| Compound | Space group | Method | Volume [Å³/atom] | observed |
|---|---|---|---|---|
| CrTcOF$_{5}$·4H$_{2}$O | No. 4 | r2SCAN+U+rVV10 | 8.6 | - |
| Ce1 Ge2 Pd2 | No. 139 | r2SCAN | 19.1 | - |
| Ba2 O5 Se1 | No. 42 | r2SCAN | 17.5 | - |
| Mg2 S3 Zn1 | No. 36 | r2SCAN+rVV10 | 21.4 | - |
| Sr2(O2)F2 | C2/m | HSE06+D3 | 15.1 | - |
| Br1 Sb1 Te1 | No. 156 | r2SCAN+rVV10 | 33.3 | - |
| F4 K2 Sr1 | No. 122 | r2SCAN | 16.1 | - |
| Ho1 Mn1 Sn2 | No. 11 | r2SCAN | 23.9 | - |
| cubic Laves phase CaIr$_{2}$ | - | r2SCAN | 17.8 | - |
| Mg3 Ni1 O4 | No. 221 | r2SCAN+U | 9.3 | - |
| K2S | Fm-3m | r2SCAN+rVV10 | 33.2 | volume 33.65 Å³/atom (diffraction) |
| La4 Mo2 O11 | No. 86 | r2SCAN+U | 14.1 | - |
| Mn3 Os5 | No. 65 | r2SCAN | 13.6 | - |
| Lu$_{2}$MnSe$_{4}$ spinel | - | r2SCAN | 26.5 | - |
| As2 Ni2 Sr1 Zr1 | No. 164 | r2SCAN+rVV10 | 18.3 | - |
| YRh4B4 | P42/nmc | r2SCAN | 11.6 | volume 11.59 Å³/atom (diffraction) |